DFT results

tetragonal RuW (P4/mmm, tetragonal) by r2SCAN+rVV10 -> density of states within about 0.2 eV of the Fermi level 0.918 states/eV per atom, mean Fermi velocity 6.312 10⁵ m/s
WMoGe2Si2 (P4mm), +0.5% uniaxial strain along [110] by GGA-PBE -> density of states within about 0.2 eV of the Fermi level 0.156 states/eV per atom, energy relative to the unstrained cell 0.414 meV/atom, uniaxial stress, positive in tension 1.921 GPa
tetragonal ReGe2 (I4/mmm, tetragonal) by optB86b-vdW -> density of states within about 0.2 eV of the Fermi level 0.551 states/eV per atom, mean Fermi velocity 5.563 10⁵ m/s, energy relative to the C2/m structure 205.0 meV/atom
cubic Ag3V (Pm-3m, cubic), uniaxial strain ∥ [111]: +0.5% by PW91 -> density of states within about 0.2 eV of the Fermi level 0.706 states/eV per atom, mean Fermi velocity 3.351 10⁵ m/s, spin polarisation near the Fermi level 33.16 %, largest spin moment on one atom 2.623 μB
rhombohedral Bi2Pt2ZrSr (R3m, rhombohedral), +0.75% (0001) biaxial strain by r2SCAN+rVV10 -> density of states within about 0.2 eV of the Fermi level 0.090 states/eV per atom
Fe3Ge (Pm-3m) by GGA-PBE -> density of states within about 0.2 eV of the Fermi level 0.736 states/eV per atom, mean Fermi velocity 2.481 10⁵ m/s, spin polarisation near the Fermi level -54.53 %, largest spin moment on one atom 2.181 μB; vs measured: ordered moment 2.2 μB (for Fe, magnetization and Mossbauer spectroscopy)
tetragonal Fe2BaPAs (I4mm, tetragonal), uniaxial strain ∥ [110]: +3.6% by DFT-LDA -> density of states within about 0.2 eV of the Fermi level 0.549 states/eV per atom
hexagonal W4TaCN4 (P-6m2, hexagonal), +3% (0001) biaxial strain by r2SCAN meta-GGA (remark: doubtful: the k-mesh, or the interpolation on it, may be too coarse) -> density of states within about 0.2 eV of the Fermi level 0.403 states/eV per atom
Zr3VCN3 (Amm2) by GGA-PBE -> density of states within about 0.2 eV of the Fermi level 0.394 states/eV per atom, spin polarisation near the Fermi level 11.13 %, largest spin moment on one atom 0.801 μB
cubic OsMnTi2 (Fm-3m, cubic), at 6 GPa by revPBE -> density of states within about 0.2 eV of the Fermi level 0.659 states/eV per atom, mean Fermi velocity 4.360 10⁵ m/s, spin polarisation near the Fermi level -21.69 %, largest spin moment on one atom 0.583 μB
SrHfSb6 (Cm), at 6 GPa by LAK -> density of states within about 0.2 eV of the Fermi level 0.411 states/eV per atom
hexagonal cadmium(II) telluride (CdTe) (P63/mmc, hexagonal) by GGA-PBE -> density of states within about 0.2 eV of the Fermi level 0.203 states/eV per atom, mean Fermi velocity 4.895 10⁵ m/s
Mg2Ag3In3 (P-6m2), +2.4% biaxial strain in the (0001) plane by GGA-PBEsol -> density of states within about 0.2 eV of the Fermi level 0.307 states/eV per atom
LuAu2B2C (I4/mmm) by DFT-LDA -> density of states within about 0.2 eV of the Fermi level 0.229 states/eV per atom
V2GeO2, sheet by GGA-PBEsol -> density of states within about 0.2 eV of the Fermi level 0.861 states/eV per atom, spin polarisation near the Fermi level 51.89 %
hexagonal ReMoS2Se2 (P-6m2, hexagonal) by LDA (VWN) -> density of states within about 0.2 eV of the Fermi level 0.384 states/eV per atom